{"compound": "LiMnPO4", "space_group": "Pnma", "experiment": "volume 10.81 Å³/atom (diffraction)", "method": "r²SCANh", "volume [A^3/atom]": 11}
{"compound": "Heusler Pd2TiIn", "method": "PBE+D3", "volume [A^3/atom]": 16}
{"compound": "rock-salt AgBr", "space_group": "Fm-3m", "experiment": "volume 24.07 Å³/atom (diffraction)", "method": "vdW-DF2", "volume [A^3/atom]": 28}
{"compound": "rhombohedral Bi2Se3", "space_group": "R-3m", "experiment": "volume 28.38 Å³/atom (diffraction)", "method": "vdW-DF2", "volume [A^3/atom]": 33}
{"compound": "honeycomb Li2IrO3", "method": "LDA", "volume [A^3/atom]": 9}
{"compound": "Pd", "experiment": "volume 14.71 Å³/atom (diffraction)", "method": "BEEF-vdW", "volume [A^3/atom]": 16}
{"compound": "VCo3", "space_group": "P63/mmc", "experiment": "VCo3 (P6/mmm): volume 11.21 Å³/atom (diffraction)", "method": "r²SCAN+rVV10", "volume [A^3/atom]": 11}
{"compound": "AlAs", "experiment": "volume 22.67 Å³/atom (diffraction)", "method": "PET-OMat (a learned potential that was trained on PBE), at its own relaxed structure and not DFT's", "volume [A^3/atom]": 24}
{"compound": "CdTe", "experiment": "volume 34.01 Å³/atom (diffraction)", "method": "optB88-vdW", "volume [A^3/atom]": 36}
{"compound": "spessartine garnet Mn3Al2Si3O12", "experiment": "volume 9.79 Å³/atom (261 K, diffraction)", "method": "r²SCANh", "volume [A^3/atom]": 10}
{"compound": "AlB2-type UB2", "experiment": "volume 11.28 Å³/atom (diffraction)", "method": "PBEsol", "volume [A^3/atom]": 11}
{"compound": "SnF4", "space_group": "I4/mmm", "experiment": "volume 13.01 Å³/atom (diffraction)", "method": "BEEF-vdW", "volume [A^3/atom]": 15}
{"compound": "brannerite-type MgV2O6", "space_group": "C2/m", "experiment": "volume 11.28 Å³/atom (diffraction)", "method": "AM05", "remark": "it relaxed far from the starting structure", "volume [A^3/atom]": 13}
{"compound": "LaNiC2", "space_group": "Amm2", "method": "optB86b-vdW", "volume [A^3/atom]": 14}
{"compound": "Pd2ZrGa", "space_group": "Fm-3m", "method": "r²SCAN+D3", "volume [A^3/atom]": 16}
{"compound": "BaEr2CuO5", "space_group": "Pnma", "experiment": "volume 13.53 Å³/atom (diffraction)", "method": "r²SCAN+rVV10", "volume [A^3/atom]": 13}
{"compound": "Cs2Hg3S4", "space_group": "Ibam", "experiment": "volume 29.19 Å³/atom (293 K, diffraction)", "method": "optB86b-vdW", "volume [A^3/atom]": 29}
{"compound": "B2 LaMg", "space_group": "Pm-3m", "experiment": "volume 31.05 Å³/atom (diffraction)", "method": "PBEsol", "volume [A^3/atom]": 30}
{"compound": "scheelite-type HfGeO4", "experiment": "volume 10.34 Å³/atom (diffraction)", "method": "optB88-vdW", "volume [A^3/atom]": 11}
{"compound": "CuP2", "space_group": "P21/c", "experiment": "volume 16.14 Å³/atom (diffraction)", "method": "r²SCAN0", "volume [A^3/atom]": 16}
{"compound": "Hf2InC MAX phase", "space_group": "P63/mmc", "method": "PBE", "volume [A^3/atom]": 18}
{"compound": "laurite (RuS2)", "experiment": "volume 14.72 Å³/atom (diffraction)", "method": "SCAN", "volume [A^3/atom]": 15}
{"compound": "cubic SrTiO3", "space_group": "Pm-3m", "experiment": "volume 11.85 Å³/atom (diffraction)", "method": "r2SCAN", "volume [A^3/atom]": 12}
{"compound": "α-BeH2", "space_group": "Ibam", "experiment": "volume 8.09 Å³/atom (diffraction)", "method": "MACE-MPA-0 (a learned potential that was trained on PBE), at its own relaxed structure and not DFT's", "volume [A^3/atom]": 8}